GGA-PBEsol run on GeSi₃ (space group Pmc2₁) finished: lowest zone-centre optic mode frequency (negative when imaginary) = 72.49 1/cm
GGA-PBE run on SnPbSSe (space group R3m) finished: formation enthalpy = -0.48 eV atom⁻¹
HSE06@PBE run on silver bismuth oxide (AgBiO₂) (space group Pmc2₁), +1% equibiaxial strain in (001) finished: computed smallest direct gap = 1.739 eV
GFN1-xTB (tight binding) run on Sn (space group P6₃/mmc) finished: average volume per atom = 34.5 Å^3/atom; vs experimental value: Sn (I41/amd): volume = 27.06 Å³/atom (298 K, diffraction)
GGA-PBE run on SbBP₂ (space group P3m1) finished: D_calc = 4.121 g/cm³, average nearest-neighbor distance = 2.165 Å, cell parameter a = 3.417 Å, lattice parameter c = 7.754 Å, Sb-site bond length averaged over the 4 nearest neighbours = 2.768 Å
GGA-PBEsol run on NiAl intermetallic (space group P6̄m2), in the AgAl lattice finished: magnetic moment per atom = 0.00 μ_B/atom
GGA-PBE run on BiMnO3 (space group R3) (remark: not the ground state) finished: lowest zone-centre optic mode frequency (negative when imaginary) = 82.35 1/cm
GGA-PBE run on barium hafnium titanium oxide (Ba₃HfTi₂O₉) (space group P4mm), uniaxial strain ε = -2% along [001] finished: computed smallest direct gap = 1.924 eV
GGA-PBEsol run on hafnium tantalum titanium silicide (HfTaTi₂Si₄) (space group Pmmm), P = 3 GPa finished: distance from tantalum to the furthest atom in its first coordination sphere = 2.847 Å, ΔV/V0 = -1.993 %
MACE-MPA-0 (machine-learned potential) run on In₄Te₂SeS (space group Pm) finished: Hill shear modulus = 9.28 GPa, isotropic Young's modulus in the Voigt–Reuss–Hill (VRH) scheme = 23.29 GPa, Poisson's ratio (Voigt–Reuss–Hill average) = 0.255, polycrystalline longitudinal elastic wave velocity vl = 2.271 km s⁻¹, transverse acoustic velocity vT in polycrystalline form = 1.303 km s⁻¹, ΘD (elastic) = 136.7 K
HSE run on magnesium nickel chloride (MgNiCl₄), sheet finished: magnetic moment per atom = 0.33 μ_B/atom
GGA-PBE run on BiSBr, sheet finished: electron affinity χ = 4.95 eV
GGA-PBE run on MgCo₂ intermetallic (space group P6₃/mmc), without spin polarization finished: near-Fermi-level density of states (DOS, window half-width ≈ 0.4 eV) = 1.329 states/eV per atom
GGA-PBE run on cadmium zinc oxide (CdZn₅O₆) (space group P3m1), -1.5% (0001) biaxial strain, out-of-plane dimension fixed finished: average nearest-neighbor distance = 1.995 Å, smallest first-neighbour distance of zinc = 1.959 Å, distance from zinc to the furthest atom in its first coordination sphere = 2.001 Å
HSE06@PBE run on W2Mo2S3Se5 (space group P3m1), -1% biaxial strain in the (0001) plane finished: computed bandgap = 1.06 eV
GGA-PBEsol run on MnRhCoSn intermetallic (space group F4̄3m), P = 15 GPa finished: average volume per atom = 13.1 Å^3/atom